ordered Mg0.8Hg0.2S (space group I-4, #82) was studied in r²SCAN, where its average volume per atom equals 23.3 Å³ per atom.
Within r2SCAN+D4, germanium monoselenide (space group Cmcm, #63) is found to have an average volume per atom of 26.5 Å³ per atom. In the lab, GeSe (Pnma) shows a volume of 22.91 Å³/atom (diffraction).
Within r2SCAN+rVV10, Cs7O2Te (space group I4/mmm, #139) is found to have an average volume per atom of 50.0 Å³ per atom.
cesium stannate (space group Cmcm, #63) was studied in r²SCAN, where its average volume per atom equals 21.4 Å³ per atom.
Within r²SCAN, Pt2Fe (space group Immm, #71) is found to have an average volume per atom of 14.5 Å³ per atom.
BeZnCd2S4 (space group I-4, #82) was studied in r2SCAN+rVV10, where its average volume per atom equals 20.4 Å³ per atom.
Within HSE06, HgVO6P (space group P2_1/c, #14) is found to have an average volume per atom of 16.5 Å³ per atom.
TiBaN2 (space group P4/nmm, #129) was studied in r²SCAN, where its average volume per atom equals 16.0 Å³ per atom.
Hf4Ge7MoF32 (space group Pm, #6) was studied in r2SCAN+rVV10, where its average volume per atom equals 15.5 Å³ per atom.
Al7Cu16Y6 (space group Fm-3m, #225) was studied in r²SCAN, where its average volume per atom equals 15.9 Å³ per atom.
BaIrO5 (space group P-1) was studied in r2SCAN+rVV10, where its average volume per atom equals 13.5 Å³ per atom.
Within r²SCAN, Sc8B8N3Cl (space group P3m1, #156) is found to have an average volume per atom of 11.2 Å³ per atom.
Within r2SCAN+rVV10, SnCa2S4 (space group Pbam, #55) is found to have an average volume per atom of 22.6 Å³ per atom.
MgFe7Sc15InS32 (space group R3m) was studied in r²SCAN, where its average volume per atom equals 20.9 Å³ per atom.
Nb4La3C7 (space group Immm, #71) (nonmagnetic calculation) was studied in r²SCAN, where its average volume per atom equals 15.6 Å³ per atom.
Within r²SCAN, Ba3LaH9 (space group P3m1) is found to have an average volume per atom of 17.7 Å³ per atom.